Simulation summary

| crystal | space group | case | measured | functional | remark | result |
|---|---|---|---|---|---|---|
| monoclinic In3AlN3As | Pm | point defect P_As, 1/4 substitution | - | r2SCAN | doubtful: the cells may differ in a second way, such as a distortion that only some of them made, so their differences needn't come from the stated change | D(E) averaged from about 0.4 eV below to about 0.4 eV above EF 0.053 states/eV per atom |
| hexagonal ScMn6Sn6 | P6/mmm | point defect Ge_Sn (site 3 of 3), 1/18 substitution | - | PBEsol | - | unit cell dimension a 5.308 angstrom; lattice parameter c 8.783 angstrom; mean distance between the dopant and its 14 nearest neighbours 3.035 angstrom; ΔV/V (per-atom volumes) -0.840 % |
| orthorhombic Ca2SnO4 | Pbam | - | band gap 5.05 eV | HISS | - | calculated widest gap in the density of states around EF 5.505 eV; calculated HOMO-LUMO energy gap ΔEHL 5.505 eV |
| monoclinic Na2ZnPH(100) surface | P21/m | 12.0 Å thick layer | - | LDA | - | calculated lowest direct band-gap energy E_dir 1.409 eV |
| hexagonal Ba3RuN3 | P63/m | point defect V_Ru×, 28-atom host supercell | - | r2SCAN | - | mean radial displacement of the defect's first coordination shell (positive outward) 0.652 angstrom; displacement d_max of the most displaced host atom 0.660 angstrom |
| tetragonal TaIr2 | I41/amd | - | - | r2SCAN | - | D(E) averaged from about 0.4 eV below to about 0.4 eV above EF 0.458 states/eV per atom |
| orthorhombic Cd2GeAs4 | Pnma | point defect Ga_Ge, 1/4 substitution | - | r²SCAN+rVV10+SOC | doubtful: it includes the strain energy of another functional's geometry | substitutional energy -0.18 eV |
| FrTlCl3 | - | thin (110)-oriented layer, around 8 Å in thickness | - | HSE06 | - | E_vac − E_VBM 6.98 eV |
| tetragonal scheelite BiVO4 | - | point defect Hf_V, 1/4 substitution | - | PET-OMAD-S (machine-learned potential) | - | substitutional energy -0.89 eV |
| tetragonal TiAu8 | I4/mmm | point defect V_Au× (next to 11 Au and 1 Ti), 27-atom host supercell | - | r2SCAN | - | D(E) averaged from about 0.4 eV below to about 0.4 eV above EF 0.649 states/eV per atom |
| orthorhombic MgVO3 | Cmcm | - | - | DD-PBE0 | - | calculated HOMO-LUMO energy gap ΔEHL 5.061 eV; largest on-site spin moment 0.794 μ_B |
| MgSc2SnO6 | P-3m1 | - | - | PBEsol | - | K0 124 GPa |
| trigonal TaSi2 | P3212 | point defect Ir_Ta, 1/9 substitution | - | optB86b-vdW | - | D(E) averaged from about 0.4 eV below to about 0.4 eV above EF 0.278 states/eV per atom |
| SrCaMgPAs | Cmc21 | Si substituting for P, 1 in 6 | - | M08-HX | doubtful: a hybrid seldom loses a moment, so this one has probably kept a false state from its start | calculated widest gap in the density of states around EF 1.957 eV; calculated HOMO-LUMO energy gap ΔEHL 0.000 eV; total magnetic moment per cell 0.000 μ_B; largest on-site spin moment 0.002 μ_B |
| MgNiSn2 | Cmmm | (100) surface, 4.6 Å film | - | HSE06 | - | E_vac − EF 4.18 eV |
| monoclinic Cu4Al(001) surface | P21/m | 12.7 Å thick layer | - | PBEsol | - | surface energy 1.95 J/m² |
| tetragonal Hf2NiSi2 | P4/mbm | - | - | PBEsol | - | D(E) averaged from about 0.2 eV below to about 0.2 eV above EF 0.400 states/eV per atom; Voigt–Reuss–Hill shear modulus 100.4 GPa; VRH-averaged elastic modulus E 251.9 GPa; stiffness matrix element C11 259.1 GPa; stiffness matrix element C12 120.2 GPa; stiffness matrix element C13 126.9 GPa |
| monoclinic PbGeI4 | C2/m | 2D sheet, 2-layer | - | r²SCAN+rVV10 | - | mean nearest-neighbor separation 3.060 angstrom; vertical distance between the top and bottom atoms 10.71 angstrom; mean layer spacing 7.002 angstrom |
| monoclinic Sr3Ca3HfO8 | C2/m | - | - | HSE06 | doubtful: it includes the strain energy of another functional's geometry | enthalpy of mixing ΔH_mix from the Fm-3m end members Sr6HfO8 and Ca6HfO8 29.08 meV atom⁻¹ |
| tetragonal Ga2SiS(110) surface | I-42d | 9.8 Å thick layer | - | HISS | - | electron affinity 4.11 eV |
| MgAgSn | I4/mmm | Cu substituting for Ag, 1 in 10 | - | BEEF-vdW | - | D(E) averaged from about 0.4 eV below to about 0.4 eV above EF 0.390 states/eV per atom |
| HfAuAl | P-6m2 | (11-20) surface, 6.6 Å film | - | HSE06 | - | calculated Eg 0.00 eV |
| monoclinic Ca2Ni2Ge | C2/c | - | - | PBEsol | - | D(E) averaged from about 0.2 eV below to about 0.2 eV above EF 0.574 states/eV per atom; Voigt–Reuss–Hill shear modulus 33.70 GPa; VRH-averaged elastic modulus E 86.86 GPa; polycrystalline Poisson's ratio ν (Hill average) 0.289; longitudinal wave speed cL in a polycrystal 4.823 km/s; polycrystalline shear wave velocity 2.629 km/s |
| tetragonal YPdAs2 | P4/nmm | - | - | PBEsol | - | lowest zone-center optical phonon frequency (negative if imaginary) 73.54 1/cm |
| Pb2CGe | R3m | - | - | PET-MAD-S 1.6 (machine-learned potential) | - | Voigt–Reuss–Hill shear modulus 22.82 GPa; VRH-averaged elastic modulus E 59.97 GPa; stiffness matrix element C11 83.79 GPa; stiffness matrix element C12 36.88 GPa; stiffness matrix element C13 36.82 GPa; stiffness matrix element C33 96.31 GPa |
| monoclinic Sc2PtRh7In6 | Pm | - | - | r2SCAN | doubtful: the cells may differ in a second way, such as a distortion that only some of them made, so their differences needn't come from the stated change | D(E) averaged from about 0.4 eV below to about 0.4 eV above EF 0.330 states/eV per atom |
| TiSnPt2Se8 | C2/m | - | - | v2-sregTM | - | D(E) averaged from about 0.4 eV below to about 0.4 eV above EF 0.244 states/eV per atom |
| monoclinic Ru3Cu8 | C2/m | point defect Mn_Ru (next to 11 Cu and 1 Ru), 1/9 substitution | - | r2SCAN | - | substitutional energy -1.37 eV |
| monoclinic Nb6WCN6 | Cm | point defect O_N (site 3 of 6), 1/12 substitution | - | r2SCAN | - | D(E) averaged from about 0.4 eV below to about 0.4 eV above EF 0.090 states/eV per atom |
| monoclinic Hf3Zr2SSe9 | Cm | 2D sheet, layer count 1 | - | HSE12 | - | electron affinity 4.80 eV |
| orthorhombic RbSb | P212121 | - | a = 7.197, b = 7.315, c = 12.815 Å (diffraction, on the paper's own axes) | HSE06 | - | unit cell dimension a 7.249 angstrom; b lattice parameter 7.471 angstrom; lattice parameter c 12.95 angstrom |
| NbPt2Pd6 | C2/m | (001) surface, 17.7 Å film | - | HSE06 | doubtful: it includes the strain energy of another functional's geometry | surface energy 1.46 J/m² |